Crystal & Space group & Case & Functional & Remark & Result & experimental value \\
\hline
TiSnPtS$_6$ & Cm & - & HSE06 & doubtful: it includes the strain energy of another functional's geometry & formation enthalpy -0.75 eV atom⁻¹ & - \\
Ac$_2$Cd$_2$AsPO$_2$ & Imma & - & PBEsol & - & m$_e$* 0.20 m_e & - \\
KAgLa$_2$Cd$_2$F$_{12}$ & P-6 & - & HSE06 & - & m$_e$* 0.56 m_e & - \\
V$_2$W & P6$_3$/mmc & neutral vanadium monovacancy (v$_{\mathrm{V}}$) (site 1 of 2), 36-atom supercell & r2SCAN & - & DOS within ~0.4 eV of E$_F$ 0.696 states/eV per atom & - \\
WC-type NbN & P-6m2 & As substituting for Nb, 1 in 18 & PET-OMAD-S (machine-learned potential) & - & ΔE$_{sub}$ 4.47 eV & - \\
TaW$_4$Mo(0 1 0) surface & P2$_1$/m & 8.9 Å thick film & optB88-vdW & - & DOS within ~0.2 eV of E$_F$ 0.713 states/eV per atom & - \\
Ca6RhPt & Amm2 & neutral Ca vacancy (site 2 of 4), 24-atom cell & r2SCAN & - & largest displacement magnitude among host-lattice atoms 0.238 Å & - \\
Ga2GeO5 & Pnnm & Re substituting for Ga (6-fold site), 1 in 8 & HISS & doubtful: the cell isn't fully relaxed & computed largest E$_g$ near the Fermi energy 2.424 eV; computed ε(lowest unoccupied) − ε(highest occupied) 1.728 eV; total spin magnetic moment of the cell 2 Bohr magnetons; largest local spin magnetic moment μ$_{spin}$ 1.254 Bohr magnetons & - \\
KPF$_6$(11-20) surface & R-3 & 3.7 Å thick film & PBEsol & - & specific surface energy 0.08 J m⁻² & - \\
TiCu3 & Pm-3m & - & LDA & - & DOS within ~0.4 eV of E$_F$ 1.444 states/eV per atom; spin polarization P close to the Fermi level 8.13 %; largest local spin magnetic moment μ$_{spin}$ 0.379 Bohr magnetons & - \\
Sr$_3$Pd & Cmcm & barium replacing strontium (Ba$_{\mathrm{Sr}}$) (14-fold site), on 1 of 18 sublattice sites & SCAN+rVV10 & - & DOS within ~0.4 eV of E$_F$ 0.686 states/eV per atom & - \\
CdS(0 0 1) surface & P4$_2$/mnm & 10.4 Å thick film & optB88-vdW & doubtful: it includes the strain energy of another functional's geometry & specific surface energy 0.57 J m⁻² & - \\
HfZr$_2$TiN$_4$ & P3m1 & - & optB88-vdW & - & DOS within ~0.4 eV of E$_F$ 0.299 states/eV per atom & - \\
Au$_2$Cu$_3$Al$_2$ & C2/m & - & SCAN+rVV10 & doubtful: it includes the strain energy of another functional's geometry & formation enthalpy -0.35 eV atom⁻¹ & - \\
ZrTa$_2$NbN$_4$(1 1 0) surface & P4mm & 11.0 Å thick film & HSE06 & - & electron work function 2.57 eV & - \\
SrCu$_2$Al$_3$ & Cmcm & neutral native copper interstitial (Cu$_{\mathrm{i}}$), 24-atom supercell & r²SCAN+SOC & - & DOS within ~0.4 eV of E$_F$ 0.213 states/eV per atom & - \\
AsS$_2$ & C2 & sheet, 3 ML & optB86b-vdW & - & ionisation energy 5.74 eV & - \\
Zn$_2$SiO$_4$-V & - & gold replacing silicon (Au$_{\mathrm{Si}}$), on 1 of 4 sublattice sites & PBEsol & - & ΔE$_{sub}$ 10.68 eV & - \\
TiAgAl$_2$ & I-4m2 & - & PBEsol+SOC & - & V/N 16.0 Å3/atom & - \\
Sr$_4$BiTe$_2$Br & I4/mmm & selenium replacing bromine (Se$_{\mathrm{Br}}$), on 1 of 4 sublattice sites & HSE06 & - & computed ε(lowest unoccupied) − ε(highest occupied) 0.000 eV & - \\
Cu$_6$TaVTe$_8$ & P-4m2 & neutral tellurium monovacancy (v$_{\mathrm{Te}}$) (next to 3 Cu and 1 V), 32-atom supercell, referenced to the pure elements & PET-OMat-S (machine-learned potential) & - & ΔE$_f$ 3.20 eV & - \\
La2Sb & P4/nmm & (101) surface, 12.3 Å film & HSE06 & - & computed VBM–CBM gap 0.00 eV & bulk La2Sb (I4/mmm): band gap = 0 eV (a metal, no gap) \\
Hf$_5$SnSb$_2$(1 0 1) surface & I4/mcm & 10.0 Å thick film & vdW-DF-C09 & - & computed VBM–CBM gap 0.00 eV & - \\
Au4AgCu2Sn5 & P3m1 & Zn substituting for Au (site 2 of 4), 1 in 12 & PBEsol & - & DOS within ~0.4 eV of E$_F$ 0.386 states/eV per atom & - \\